Relaxed structures from a DFT study of Rh on Cd's site in CdS (P63mc)

They can include metastable forms and reference structures, such as a clean host or a free molecule. Learned potentials proposed many of the starting structures, and made any amorphous part.

A periodic cell (Cd23RhS24, charge +1, atomic moments summing to 1.6 μB), relaxed in r2SCAN+rVV10:
48
Lattice="8.2872 0 -6.7361 -4.1436 7.1769 -6.7361 4.1436 7.1769 6.7361" pbc="T T T"
S 4.084 4.778 -7.572
S 2.054 8.395 -7.611
S 6.187 8.361 -7.595
Cd 4.18 2.4 -6.726
Rh 8.271 2.374 -6.722
Cd 2.03 6 -6.718
Cd 6.129 5.984 -6.73
Cd 8.276 9.537 -6.748
Cd 4.131 9.595 -6.73
S 8.396 2.459 -4.387
S 6.242 13.213 -4.254
S 4.154 2.372 -4.182
S -2.052 5.968 -4.153
S 2.033 5.974 -4.17
S 6.198 5.984 -4.203
S 0.039 9.568 -4.221
S 4.159 9.593 -4.198
S 8.296 9.58 -4.207
Cd 6.287 1.243 -3.417
Cd 4.127 4.783 -3.387
Cd 8.286 4.828 -3.377
Cd -2.018 8.377 -3.389
Cd 2.106 8.373 -3.357
Cd 6.227 8.381 -3.38
Cd 0.032 11.956 -3.382
Cd 4.175 12.002 -3.398
Cd 8.27 11.974 -3.376
Cd 2.061 1.195 -3.321
Cd -0.006 4.735 -3.314
S 10.547 8.513 -0.876
S 4.125 11.966 -0.856
S 4.103 4.754 -0.842
S 8.301 4.823 -0.845
S 2.059 8.301 -0.818
S 6.271 8.356 -0.841
S -0.006 11.933 -0.845
S 1.868 1.193 -0.72
S -0.11 4.575 -0.712
Cd 10.398 6.03 -0.055
Cd 4.162 9.547 -0.064
Cd 4.094 2.364 -0.013
Cd 2.025 5.906 0.022
Cd 6.18 5.963 -0.005
Cd 2.054 13.083 0.05
S 6.228 6.004 2.536
S 4.191 9.577 2.482
S 2.09 5.989 2.553
Cd 2.11 8.41 3.275

A periodic cell (Cd23RhS24, charge +3), relaxed in r2SCAN+rVV10:
48
Lattice="8.2872 0 -6.7361 -4.1436 7.1769 -6.7361 4.1436 7.1769 6.7361" pbc="T T T"
S 4.101 4.781 -7.572
S 2.046 8.402 -7.593
S 6.193 8.366 -7.6
Cd 4.094 2.441 -6.672
Rh 8.238 2.395 -6.728
Cd 2.043 6.004 -6.715
Cd 6.135 5.983 -6.748
Cd 4.131 9.585 -6.704
Cd 8.277 9.552 -6.714
Cd 6.219 13.102 -6.729
S 8.275 2.379 -4.494
S 2.045 5.991 -4.175
S 6.204 5.988 -4.24
S 0.004 9.586 -4.215
S 4.138 9.59 -4.185
S 8.286 9.56 -4.174
S 6.212 13.171 -4.222
S 4.114 2.409 -4.149
S -2.084 5.978 -4.143
Cd 6.151 1.165 -3.372
Cd 0.004 4.747 -3.441
Cd 4.136 4.825 -3.382
Cd 8.262 4.863 -3.381
Cd -2.013 8.368 -3.38
Cd 2.078 8.384 -3.364
Cd 6.205 8.38 -3.375
Cd 0.029 11.956 -3.354
Cd 4.136 11.979 -3.358
Cd 8.252 11.952 -3.368
S 8.269 4.801 -0.864
S 4.139 4.802 -0.848
S 2.038 8.333 -0.831
S 6.247 8.367 -0.838
S -0.009 11.955 -0.824
S 4.103 12.012 -0.823
S 1.798 1.365 -0.704
S 0.005 4.486 -0.749
S 10.555 8.523 -0.74
Cd 4.136 9.574 -0.086
Cd 4.165 2.462 0.016
Cd 6.201 5.997 0.038
Cd 2.132 5.987 0.057
Cd 2.023 13.117 0.068
S 4.13 9.569 2.477
S 2.083 5.976 2.575
S 6.212 6.012 2.573
Cd 2.087 8.396 3.3
Cd 6.157 8.401 3.34

A periodic cell (Cd23RhS24, charge -1, atomic moments summing to 1.7 μB), relaxed in r2SCAN+rVV10 with forces of up to 0.12 eV/Å left:
48
Lattice="8.2872 0 -6.7361 -4.1436 7.1769 -6.7361 4.1436 7.1769 6.7361" pbc="T T T"
Cd 6.142 8.414 -10.176
S 4.105 4.771 -7.565
S 2.07 8.381 -7.614
S 6.176 8.413 -7.616
Cd -0.056 9.505 -6.774
Cd 4.235 2.359 -6.743
Cd 2.044 5.992 -6.745
Cd 6.157 6.025 -6.749
Cd 8.268 9.54 -6.737
Cd 4.119 9.603 -6.738
S 8.3 2.414 -4.455
S 4.144 2.381 -4.189
S -2.069 5.975 -4.186
S 2.046 5.983 -4.197
S 6.196 5.986 -4.195
S 0.001 9.558 -4.22
S 4.151 9.568 -4.196
S 8.315 9.558 -4.189
S 6.218 13.172 -4.229
Cd 6.306 1.248 -3.442
Cd 8.278 4.713 -3.423
Cd 4.126 4.779 -3.37
Cd 2.07 8.375 -3.357
Cd 6.233 8.372 -3.356
Cd -0.009 11.949 -3.375
Cd 4.156 11.978 -3.384
Cd 8.278 11.966 -3.373
Cd 2.086 1.175 -3.312
Cd -0.015 4.789 -3.277
Cd 10.4 8.396 -3.267
S 8.295 4.812 -0.864
S 2.017 1.109 -0.79
S -0.097 4.766 -0.756
S 4.085 4.76 -0.821
S 2.073 8.349 -0.818
S 6.257 8.355 -0.818
S -0.023 11.932 -0.832
S 4.156 11.908 -0.846
S 10.558 8.501 -0.745
Rh 0.16 2.472 -0.138
Cd 10.369 6.08 -0.057
Cd 1.988 5.945 0.027
Cd 6.183 5.942 -0.027
Cd 4.168 9.526 0.019
Cd 2.078 13.089 0.004
S 6.209 5.971 2.519
S 4.171 9.582 2.55
S 2.066 6.011 2.573

A periodic cell (Cd23RhS24, charge -3), relaxed in r2SCAN+rVV10 with forces of up to 0.23 eV/Å left:
48
Lattice="8.2872 0 -6.7361 -4.1436 7.1769 -6.7361 4.1436 7.1769 6.7361" pbc="T T T"
Cd 4.204 4.792 -10.05
S 2.01 8.434 -7.821
S 4.109 4.836 -7.51
S 6.203 8.283 -7.523
Cd 4.062 9.592 -6.901
Cd -2.065 6.081 -6.76
Cd 2.021 6.115 -6.808
Cd 4.127 2.428 -6.664
Cd 6.34 5.843 -6.73
Rh 7.718 1.98 -6.249
S 0.105 9.543 -4.295
S 4.15 9.53 -4.296
S 8.304 9.597 -4.258
S 8.624 2.559 -4.163
S -1.981 5.916 -4.176
S 2.059 5.946 -4.23
S 6.263 5.963 -4.156
S 4.043 2.352 -4.134
S 6.22 13.068 -4.1
Cd 6.402 1.303 -3.909
Cd 4.157 4.759 -3.365
Cd 2.115 8.332 -3.376
Cd 6.241 8.389 -3.413
Cd 4.104 11.913 -3.394
Cd -1.943 8.322 -3.346
Cd 8.402 4.864 -3.247
Cd 0.041 4.726 -3.128
Cd 2.038 1.167 -3.029
S 10.226 8.484 -1.007
S 6.209 8.363 -0.874
S 0.038 11.936 -0.892
S 4.136 4.739 -0.813
S 2.062 8.274 -0.831
S 4.116 11.947 -0.841
S 8.469 4.891 -0.71
S -0.08 4.31 -0.636
S 1.546 1.299 -0.545
Cd 3.92 2.205 -0.172
Cd 1.894 5.781 -0.079
Cd -0.016 9.553 -0.063
Cd 6.255 5.939 -0.038
Cd 4.131 9.537 -0.021
Cd 10.703 6.318 0.141
S 2.139 6.043 2.461
S 6.229 6.03 2.522
S 4.261 9.597 2.491
Cd 4.164 4.759 3.287
Cd 2.161 8.44 3.259

A periodic cell (Cd23RhS24, charge -2, atomic moments summing to 1 μB), relaxed in r2SCAN+rVV10 with forces of up to 0.15 eV/Å left:
48
Lattice="8.2872 0 -6.7361 -4.1436 7.1769 -6.7361 4.1436 7.1769 6.7361" pbc="T T T"
Cd 4.171 4.803 -10.125
Cd 2.075 8.371 -10.042
Cd 6.191 8.375 -10.046
S 4.147 4.762 -7.579
S 6.22 8.349 -7.505
S 2.008 8.376 -7.5
Cd 2.065 5.946 -6.762
Cd 6.296 5.9 -6.787
Cd -2.09 6.103 -6.822
Cd 4.126 9.576 -6.745
Rh 8.323 2.507 -6.523
S -2.068 6.012 -4.259
S 8.27 2.322 -4.169
S 4.155 2.372 -4.227
S 2.11 5.98 -4.222
S 6.249 5.955 -4.222
S -0.021 9.571 -4.199
S 4.164 9.56 -4.19
S 8.338 9.566 -4.185
S 6.219 13.161 -4.205
Cd 8.308 4.699 -3.365
Cd -0.004 4.808 -3.39
Cd 4.176 4.758 -3.375
Cd 6.258 8.349 -3.391
Cd 2.062 8.376 -3.391
Cd 4.145 11.971 -3.382
Cd 2.076 1.222 -3.298
S -0.024 4.59 -0.891
S 2.062 8.327 -0.85
S 1.823 1.325 -0.795
S 4.11 4.763 -0.828
S 8.311 4.814 -0.811
S 6.263 8.355 -0.849
S 4.112 11.95 -0.843
S -0.014 11.965 -0.835
S 10.612 8.518 -0.75
Cd 3.988 2.329 -0.024
Cd 1.95 5.899 -0.047
Cd 6.191 5.952 -0.004
Cd 10.375 6.115 -0.033
Cd 4.151 9.533 -0.044
Cd 8.406 9.506 -0.048
Cd 0.019 9.575 0.005
S 2.043 6.005 2.516
S 6.205 5.994 2.538
S 4.167 9.579 2.477
Cd 4.114 4.8 3.356
Cd 2.145 8.385 3.469

A periodic cell (Cd23RhS24, atomic moments summing to 2.5 μB), relaxed in r2SCAN+rVV10:
48
Lattice="8.2872 0 -6.7361 -4.1436 7.1769 -6.7361 4.1436 7.1769 6.7361" pbc="T T T"
S 4.124 4.774 -7.573
S 2.056 8.379 -7.588
S 6.206 8.351 -7.589
Cd 6.224 5.941 -6.766
Cd 4.168 2.38 -6.731
Rh 8.274 2.384 -6.736
Cd -2.099 6.008 -6.73
Cd 2.055 5.981 -6.741
Cd 4.14 9.564 -6.738
Cd 8.281 9.551 -6.742
S 8.296 2.396 -4.331
S 4.143 2.387 -4.187
S -2.055 5.982 -4.186
S 2.066 5.984 -4.199
S 6.221 5.983 -4.222
S 0.009 9.573 -4.216
S 4.155 9.578 -4.199
S 8.309 9.564 -4.2
S 6.225 13.167 -4.22
Cd 6.249 1.211 -3.395
Cd 4.149 4.791 -3.382
Cd 8.29 4.766 -3.399
Cd -2.081 8.392 -3.397
Cd 2.08 8.379 -3.373
Cd 6.232 8.371 -3.378
Cd 4.154 11.979 -3.378
Cd 8.291 11.964 -3.38
Cd 2.063 1.21 -3.335
Cd 0.01 4.772 -3.339
S 8.29 4.783 -0.855
S 1.948 1.256 -0.784
S -0.002 4.647 -0.79
S 4.137 4.782 -0.84
S 2.062 8.339 -0.835
S 6.233 8.371 -0.839
S 10.457 8.433 -0.791
S -0.003 11.948 -0.835
S 4.114 11.977 -0.838
Cd 4.106 2.382 -0.023
Cd 2.046 5.943 0.007
Cd 6.21 5.974 -0.005
Cd 10.362 6.001 -0.029
Cd 4.14 9.566 -0.031
S 2.076 5.997 2.55
S 6.22 6 2.539
S 4.157 9.578 2.504
Cd 4.152 4.786 3.359
Cd 2.105 8.392 3.391

A periodic cell (Cd23RhS24, charge +2, atomic moments summing to 0.8 μB), relaxed in r2SCAN+rVV10 with forces of up to 0.16 eV/Å left:
48
Lattice="8.2872 0 -6.7361 -4.1436 7.1769 -6.7361 4.1436 7.1769 6.7361" pbc="T T T"
S 4.113 4.772 -7.575
S 2.05 8.389 -7.609
S 6.176 8.383 -7.631
Cd 6.254 13.124 -6.761
Cd 4.177 2.412 -6.699
Cd 2.045 5.987 -6.72
Cd 6.124 6.015 -6.733
Cd 8.277 9.521 -6.728
Cd 4.123 9.597 -6.72
S 8.28 2.465 -4.513
S 4.139 2.394 -4.167
S -2.061 5.97 -4.155
S 2.033 5.983 -4.174
S 6.185 6.009 -4.216
S 0.005 9.564 -4.238
S 4.149 9.586 -4.198
S 8.319 9.553 -4.179
S 6.237 13.18 -4.238
Cd 6.216 1.196 -3.402
Cd 4.125 4.809 -3.383
Cd 8.265 4.86 -3.408
Cd -2.051 8.38 -3.426
Cd 2.086 8.379 -3.368
Cd 6.225 8.397 -3.366
Cd 0.034 11.938 -3.374
Cd 4.164 11.985 -3.384
Cd 8.274 11.955 -3.377
Cd 0.005 4.748 -3.334
S 8.295 4.81 -0.88
S 1.832 1.213 -0.758
S 4.111 4.765 -0.846
S 2.065 8.324 -0.828
S 6.286 8.355 -0.829
S 0.006 11.913 -0.84
S 4.132 11.968 -0.846
S -0.049 4.578 -0.671
S 10.626 8.493 -0.746
Cd 4.171 9.549 -0.064
Rh 0.032 2.406 -0.03
Cd 4.108 2.389 -0.023
Cd 6.192 5.959 -0.008
Cd 2.054 13.065 0.048
Cd 2.095 5.967 0.059
S 6.223 5.978 2.531
S 4.176 9.586 2.494
S 2.098 5.995 2.585
Cd 2.136 8.407 3.327
Cd 6.197 8.357 3.338

A periodic cell (Cd47RhS48, charge +1, atomic moments summing to 1.6 μB), relaxed in r2SCAN+rVV10:
96
Lattice="0 0 13.4722 12.4308 7.1769 0 0 14.3539 0" pbc="T T T"
Rh -0.001 2.381 0.012
Cd 4.074 2.368 0.008
Cd 2.023 5.901 0.026
Cd 2.048 13.081 0.041
Cd 6.189 13.153 0.01
Cd 10.277 13.16 0.027
Cd 12.423 16.718 0.008
S 0.125 2.466 2.337
S 2.092 5.987 2.545
S 6.23 5.986 2.53
S 10.397 6.027 2.492
S 0.01 9.57 2.542
S 4.165 9.564 2.533
S 8.341 9.576 2.516
S 6.217 13.164 2.544
S 10.355 13.165 2.548
S 4.172 16.757 2.534
S 8.305 16.77 2.526
S 2.08 13.152 2.555
Cd 10.444 8.417 3.301
Cd 2.128 15.545 3.349
Cd 0.009 4.833 3.357
Cd 4.168 4.792 3.386
Cd 8.321 4.816 3.353
Cd 2.086 8.385 3.385
Cd 6.248 8.377 3.366
Cd 4.159 11.949 3.39
Cd 8.284 11.968 3.383
Cd 6.245 15.558 3.379
Cd 10.363 15.565 3.382
Cd 12.427 19.138 3.375
S 10.404 8.395 5.837
S 2.081 1.2 5.873
S 0.005 4.783 5.878
S 4.143 4.78 5.927
S 8.306 4.797 5.894
S 2.08 8.36 5.924
S 6.231 8.375 5.906
S 0.008 11.965 5.912
S 4.148 11.957 5.926
S 8.301 11.969 5.918
S 10.366 15.546 5.918
S 6.217 15.559 5.918
Cd 0.03 2.403 6.708
Cd 6.228 5.98 6.734
Cd 10.373 6.001 6.719
Cd 0.008 9.568 6.741
Cd 4.154 9.562 6.75
Cd 8.312 9.567 6.711
Cd 2.078 13.165 6.742
Cd 6.22 13.162 6.74
Cd 8.296 16.758 6.735
Cd 2.07 5.971 6.766
Cd 10.374 13.157 6.756
Cd 4.143 16.743 6.763
S 0.035 2.393 9.248
S 2.037 5.949 9.324
S 6.216 5.976 9.276
S 10.369 5.993 9.27
S 0.007 9.559 9.28
S 4.144 9.552 9.292
S 8.3 9.561 9.262
S 10.384 13.137 9.307
S 2.08 13.171 9.291
S 6.209 13.158 9.279
S 4.114 16.72 9.321
S 8.292 16.748 9.277
Cd 10.391 8.394 10.013
Cd 4.147 4.779 10.101
Cd 8.296 4.79 10.092
Cd 2.071 8.357 10.113
Cd 6.227 8.367 10.102
Cd 4.144 11.948 10.102
Cd 0.009 11.954 10.081
Cd 8.283 11.961 10.079
Cd 6.222 15.549 10.102
Cd 10.362 15.545 10.095
Cd 2.047 1.181 10.163
Cd 12.416 11.912 10.166
S 4.105 4.753 12.64
S 8.327 4.838 12.637
S 6.28 8.369 12.647
S 10.576 8.508 12.589
S 4.12 11.944 12.646
S 8.258 11.955 12.619
S 10.348 15.523 12.639
S 6.164 15.555 12.649
S 12.426 19.11 12.62
S 2.048 8.296 12.657
S 1.865 1.183 12.757
S 12.317 11.758 12.768
Cd 10.415 6.036 13.431
Cd 6.2 5.962 13.465
Cd 4.147 9.524 13.465
Cd 8.35 9.581 13.463
Cd 8.273 16.767 13.458

A periodic cell (Cd47RhS48, charge +3), relaxed in r2SCAN+rVV10:
96
Lattice="0 0 13.4722 12.4308 7.1769 0 0 14.3539 0" pbc="T T T"
Cd 4.173 2.448 0.024
Cd 2.132 5.984 0.037
Cd 6.222 5.989 0.013
Cd 8.254 9.621 0.034
Cd 2.036 13.087 0.048
Cd 6.199 13.158 0.017
Cd 10.277 13.166 0.018
Cd 12.421 16.735 0.014
Cd 10.384 20.278 0.018
S 0.015 2.403 2.227
S 4.143 2.413 2.531
S 2.083 5.969 2.541
S 6.221 5.987 2.539
S -0.001 9.566 2.539
S 4.142 9.572 2.524
S 8.294 9.589 2.537
S 10.342 13.15 2.526
S 2.056 13.154 2.549
S 6.208 13.163 2.541
S 8.287 16.747 2.516
S 10.377 20.332 2.525
Cd 4.171 4.8 3.408
Cd 10.306 8.339 3.351
Cd 2.075 8.39 3.384
Cd 6.201 8.374 3.384
Cd 4.155 11.951 3.391
Cd 8.264 11.982 3.407
Cd 12.423 12.038 3.355
Cd 2.135 15.524 3.354
Cd 6.231 15.551 3.381
Cd 10.354 15.563 3.378
Cd 8.282 19.129 3.377
Cd 12.427 19.112 3.41
S 2.058 1.208 5.862
S 4.141 4.784 5.932
S 2.073 8.363 5.91
S 6.217 8.382 5.911
S 10.372 8.381 5.86
S 12.429 11.946 5.861
S 4.13 11.965 5.916
S 8.287 11.964 5.931
S 10.354 15.538 5.905
S 6.203 15.559 5.908
S 8.295 19.141 5.905
S 12.428 19.141 5.933
Cd 0 2.392 6.694
Cd 4.139 2.392 6.741
Cd 2.068 5.98 6.731
Cd 6.224 5.986 6.725
Cd 10.355 5.984 6.733
Cd 4.14 9.57 6.741
Cd 8.287 9.569 6.726
Cd 2.068 13.166 6.734
Cd 6.204 13.164 6.726
Cd 10.362 13.156 6.735
Cd 8.285 16.745 6.726
Cd 12.428 16.735 6.723
S 0 2.389 9.241
S 4.12 2.383 9.299
S 2.054 5.969 9.292
S 6.223 5.987 9.263
S 10.359 5.997 9.293
S 0.001 9.561 9.261
S 4.14 9.571 9.284
S 8.301 9.558 9.286
S 10.377 13.143 9.294
S 2.069 13.18 9.293
S 6.207 13.162 9.263
S 8.284 16.742 9.27
Cd 0.002 4.759 10.048
Cd 10.371 8.382 10.039
Cd 2.048 1.205 10.062
Cd 4.161 4.796 10.056
Cd 2.07 8.377 10.088
Cd 6.206 8.371 10.088
Cd 0.001 11.94 10.055
Cd 4.145 11.961 10.087
Cd 8.268 11.969 10.051
Cd 6.218 15.547 10.082
Cd 10.357 15.556 10.074
Cd 8.278 19.129 10.078
S 4.14 4.789 12.606
S 8.306 4.814 12.627
S 2.047 8.338 12.636
S 6.251 8.384 12.636
S 4.113 11.99 12.636
S 8.272 11.96 12.601
S 6.17 15.546 12.631
S 10.365 15.518 12.624
S 12.429 19.133 12.604
S 1.829 1.309 12.749
S 10.602 8.52 12.724
S 12.406 11.689 12.745
Rh 0.004 2.393 13.463
Cd 4.136 9.568 13.466
Cd 8.277 16.744 13.458

A periodic cell (Cd47RhS48, charge -1, atomic moments summing to 1.7 μB), relaxed in r2SCAN+rVV10:
96
Lattice="0 0 13.4722 12.4308 7.1769 0 0 14.3539 0" pbc="T T T"
Cd 4.198 9.516 0.002
Cd 2.082 13.05 0.018
Cd 10.269 13.224 0.02
Cd 8.26 16.821 0.003
S 0.038 2.412 2.22
S 2.059 5.978 2.53
S 6.199 5.974 2.533
S 10.362 6.002 2.515
S 0.004 9.566 2.532
S 4.157 9.556 2.544
S 8.308 9.562 2.517
S 6.214 13.163 2.532
S 4.136 16.738 2.529
S 8.284 16.767 2.547
S 2.078 13.14 2.557
S 10.346 13.171 2.557
Cd 1.986 1.235 3.272
Cd 10.478 8.441 3.251
Cd 12.419 11.865 3.27
Cd 4.12 4.773 3.356
Cd 8.296 4.817 3.362
Cd 2.073 8.361 3.364
Cd 6.246 8.368 3.362
Cd 8.283 11.945 3.354
Cd 4.153 11.954 3.373
Cd 6.207 15.558 3.362
Cd 10.358 15.562 3.374
Cd 12.415 19.145 3.352
S 2.055 1.204 5.836
S 10.392 8.394 5.822
S 12.426 11.946 5.835
S 4.134 4.78 5.904
S 8.294 4.806 5.907
S 2.075 8.368 5.908
S 6.235 8.373 5.907
S 4.147 11.957 5.914
S 8.277 11.954 5.899
S 6.21 15.558 5.906
S 10.355 15.559 5.914
S 12.417 19.138 5.898
Cd 0.009 2.399 6.747
Cd 4.113 2.379 6.728
Cd 2.043 5.962 6.723
Cd 6.205 5.978 6.737
Cd 10.366 6.03 6.727
Cd 0.005 9.573 6.739
Cd 4.154 9.559 6.738
Cd 8.331 9.554 6.726
Cd 10.37 13.143 6.698
Cd 2.063 13.177 6.694
Cd 6.218 13.164 6.74
Cd 8.281 16.765 6.733
S 2.071 13.156 9.237
S 10.357 13.158 9.239
S 0.026 2.406 9.271
S 2.048 5.967 9.266
S 6.203 5.973 9.278
S 10.368 6.019 9.27
S 0.007 9.565 9.277
S 4.158 9.554 9.276
S 8.327 9.556 9.27
S 6.217 13.165 9.278
S 4.118 16.727 9.27
S 8.281 16.764 9.274
Cd 4.123 4.77 10.102
Cd 8.302 4.807 10.107
Cd 2.079 8.357 10.112
Cd 6.245 8.374 10.108
Cd 0.003 11.97 10.098
Cd 4.133 11.961 10.089
Cd 8.296 11.957 10.098
Cd 10.354 15.542 10.091
Cd 6.207 15.564 10.114
Cd 10.402 8.396 10.203
Cd 12.407 11.963 10.174
Cd 2.058 15.525 10.183
S 4.105 4.761 12.644
S 8.318 4.857 12.645
S 6.294 8.365 12.646
S 4.168 11.902 12.627
S 8.253 11.956 12.633
S 10.312 15.604 12.628
S 12.409 19.109 12.633
S 2.093 8.358 12.65
S 10.615 8.519 12.705
S 12.303 12.016 12.683
S 2.024 15.421 12.694
S 6.202 15.579 12.652
Rh 0.249 2.554 13.248
Cd 10.41 6.119 13.434
Cd 8.435 9.543 13.437
Cd 4.048 2.343 13.456
Cd 1.992 5.936 13.456
Cd 6.186 5.964 13.459
Cd 6.193 13.172 13.458
Cd 12.428 16.717 13.459

A periodic cell (Cd47RhS48, atomic moments summing to 2.5 μB), relaxed in r2SCAN+rVV10:
96
Lattice="0 0 13.4722 12.4308 7.1769 0 0 14.3539 0" pbc="T T T"
Cd 2.038 13.191 -0.001
S 0.003 2.393 2.396
S 4.144 2.393 2.527
S 2.072 5.978 2.535
S 6.218 5.981 2.534
S 10.362 5.985 2.523
S 0 9.57 2.535
S 4.145 9.57 2.534
S 8.292 9.568 2.534
S 2.069 13.16 2.536
S 6.215 13.156 2.535
S 10.359 13.152 2.524
S 8.289 16.746 2.528
Cd 2.052 1.213 3.331
Cd 10.389 8.386 3.332
Cd 12.429 11.936 3.329
Cd 4.147 4.782 3.365
Cd 2.071 8.372 3.367
Cd 6.219 8.374 3.368
Cd 4.14 11.963 3.368
Cd 8.29 11.962 3.365
Cd 10.359 15.541 3.359
Cd 6.214 15.552 3.361
Cd 8.295 19.141 3.36
Cd 12.426 19.141 3.365
S 2.067 1.202 5.871
S 0 4.778 5.87
S 4.143 4.782 5.907
S 8.294 4.788 5.902
S 2.072 8.37 5.908
S 6.218 8.377 5.909
S 10.369 8.378 5.872
S 4.138 11.964 5.909
S 8.29 11.962 5.907
S 10.359 15.542 5.901
S 6.211 15.553 5.903
S 12.429 19.141 5.907
Cd 0.003 2.394 6.719
Cd 4.134 2.388 6.738
Cd 2.064 5.973 6.734
Cd 6.218 5.981 6.732
Cd 10.362 5.994 6.737
Cd 4.143 9.57 6.74
Cd 8.3 9.566 6.733
Cd 10.369 13.149 6.737
Cd 2.068 13.171 6.735
Cd 6.215 13.158 6.733
Cd 8.289 16.746 6.729
Cd 12.429 16.746 6.733
S 0.005 2.395 9.251
S 2.06 5.975 9.277
S 6.215 5.981 9.271
S 10.361 6 9.28
S 0.002 9.571 9.272
S 4.145 9.57 9.281
S 8.304 9.558 9.275
S 10.375 13.146 9.281
S 2.072 13.176 9.278
S 6.216 13.154 9.272
S 4.132 16.738 9.282
S 8.29 16.746 9.27
Cd 2.053 1.208 10.138
Cd 0.006 4.763 10.137
Cd 4.141 4.784 10.098
Cd 8.292 4.788 10.097
Cd 2.071 8.369 10.107
Cd 6.223 8.375 10.104
Cd 10.386 8.391 10.133
Cd 0.001 11.966 10.096
Cd 4.138 11.966 10.106
Cd 8.29 11.956 10.095
Cd 6.215 15.549 10.1
Cd 10.361 15.544 10.099
S 4.135 4.78 12.635
S 8.299 4.793 12.639
S 2.06 8.34 12.647
S 6.231 8.38 12.646
S 4.111 11.975 12.647
S 8.274 11.953 12.633
S 10.356 15.517 12.639
S 6.184 15.55 12.64
S 12.422 19.13 12.634
S 1.949 1.254 12.68
S 10.47 8.438 12.679
S 12.421 11.823 12.681
Cd 4.093 2.384 13.458
Cd 2.039 5.935 13.47
Cd 6.209 5.977 13.466
Cd 10.37 6.014 13.454
Cd 4.134 9.566 13.464
Cd 8.323 9.559 13.47
Rh 12.425 9.564 13.467
Cd 10.369 13.112 13.455
Cd 6.204 13.151 13.468
Cd 8.28 16.738 13.459
Cd 12.423 16.736 13.467

A periodic cell (Cd47RhS48, charge +2, atomic moments summing to 0.8 μB), relaxed in r2SCAN+rVV10:
96
Lattice="0 0 13.4722 12.4308 7.1769 0 0 14.3539 0" pbc="T T T"
Cd 6.203 5.967 0.008
Cd 8.341 9.588 0.02
Cd 2.044 13.041 0.034
Cd 6.202 13.147 0.013
Cd 10.259 13.192 0.046
Cd 12.421 16.705 0.018
Cd 10.406 20.288 0.007
Cd 2.107 5.977 0.054
S 0.001 2.485 2.222
S 4.126 2.406 2.515
S 6.213 5.984 2.54
S 10.38 5.994 2.523
S -0.001 9.563 2.547
S 4.152 9.571 2.532
S 8.303 9.587 2.534
S 2.053 13.157 2.543
S 6.207 13.164 2.543
S 8.273 16.763 2.525
S 2.09 5.988 2.562
S 10.318 13.181 2.557
Cd 10.356 8.375 3.323
Cd 12.412 12.047 3.339
Cd 2.08 15.55 3.312
Cd 4.162 4.786 3.404
Cd 8.288 4.796 3.372
Cd 2.081 8.396 3.395
Cd 6.217 8.372 3.381
Cd 4.147 11.956 3.384
Cd 8.259 11.973 3.412
Cd 6.211 15.557 3.373
Cd 10.34 15.584 3.392
Cd 12.422 19.119 3.397
S 2.046 1.209 5.837
S 10.39 8.389 5.847
S 4.135 4.779 5.935
S 8.296 4.794 5.907
S 2.078 8.361 5.925
S 6.23 8.378 5.915
S 4.136 11.958 5.913
S 8.291 11.958 5.942
S 12.427 11.952 5.858
S 10.35 15.541 5.923
S 6.2 15.558 5.906
S 12.425 19.137 5.925
Cd 0.006 2.406 6.719
Cd 4.124 2.382 6.738
Cd 2.058 5.971 6.75
Cd 6.218 5.981 6.734
Cd 10.36 5.998 6.731
Cd -0.001 9.559 6.733
Cd 4.15 9.564 6.747
Cd 8.307 9.559 6.738
Cd 2.068 13.169 6.712
Cd 6.208 13.163 6.731
Cd 8.278 16.752 6.733
Cd 10.37 13.152 6.751
S 0.024 2.407 9.261
S 2.039 5.953 9.308
S 6.212 5.972 9.274
S 10.364 5.998 9.287
S 0.005 9.549 9.27
S 4.155 9.549 9.291
S 8.327 9.544 9.298
S 10.389 13.133 9.308
S 2.077 13.151 9.266
S 6.216 13.153 9.271
S 4.118 16.724 9.296
S 8.283 16.743 9.277
Cd 4.145 4.781 10.081
Cd 2.076 8.362 10.1
Cd 6.229 8.36 10.104
Cd 10.411 8.381 10.074
Cd 0.003 11.938 10.059
Cd 4.152 11.945 10.089
Cd 8.281 11.959 10.069
Cd 2.055 15.521 10.072
Cd 6.217 15.542 10.094
Cd 10.356 15.547 10.085
Cd 8.286 19.135 10.088
Cd 12.429 11.934 10.163
S 4.118 4.76 12.628
S 8.309 4.823 12.635
S 2.066 8.334 12.647
S 6.293 8.369 12.65
S 8.277 11.946 12.617
S 4.133 11.952 12.635
S 6.155 15.543 12.642
S 10.338 15.536 12.633
S 12.427 19.087 12.604
S 1.832 1.181 12.706
S 10.653 8.469 12.72
S 12.373 11.788 12.823
Rh 0.055 2.417 13.431
Cd 4.089 2.385 13.467
Cd 4.168 9.538 13.47
Cd 8.254 16.76 13.462

A periodic cell (Cd23RhS24, charge +3), relaxed in HSE06:
48
Lattice="8.2872 0 -6.7361 -4.1436 7.1769 -6.7361 4.1436 7.1769 6.7361" pbc="T T T"
S 4.105 4.782 -7.574
S 2.047 8.399 -7.599
S 6.192 8.373 -7.606
Rh 8.246 2.397 -6.736
Cd 4.07 2.456 -6.662
Cd 2.045 6.003 -6.713
Cd 6.108 6.004 -6.739
Cd 4.13 9.584 -6.701
Cd 8.275 9.553 -6.713
Cd 6.219 13.079 -6.72
S 8.278 2.385 -4.528
S 2.044 5.995 -4.172
S 6.201 5.988 -4.239
S -0.002 9.585 -4.215
S 4.139 9.586 -4.187
S 8.286 9.559 -4.173
S 6.209 13.168 -4.221
S 4.119 2.408 -4.144
S -2.085 5.975 -4.136
Cd 0.007 4.748 -3.461
Cd 6.139 1.152 -3.371
Cd 4.133 4.828 -3.382
Cd 8.258 4.883 -3.378
Cd -1.997 8.359 -3.378
Cd 2.077 8.388 -3.363
Cd 6.202 8.381 -3.372
Cd 8.248 11.949 -3.368
Cd 0.03 11.956 -3.355
Cd 4.136 11.972 -3.358
S 8.278 4.798 -0.869
S 4.138 4.805 -0.849
S 2.035 8.332 -0.827
S 6.25 8.364 -0.834
S -0.013 11.954 -0.827
S 4.102 12.021 -0.821
S 1.78 1.367 -0.698
S 0.003 4.472 -0.734
S 10.576 8.533 -0.729
Cd 4.137 9.577 -0.093
Cd 4.189 2.475 0.024
Cd 6.208 5.992 0.037
Cd 2.154 6 0.07
Cd 2.02 13.082 0.083
S 4.127 9.57 2.474
S 2.08 5.977 2.584
S 6.215 6.012 2.575
Cd 2.084 8.399 3.28
Cd 6.157 8.398 3.309
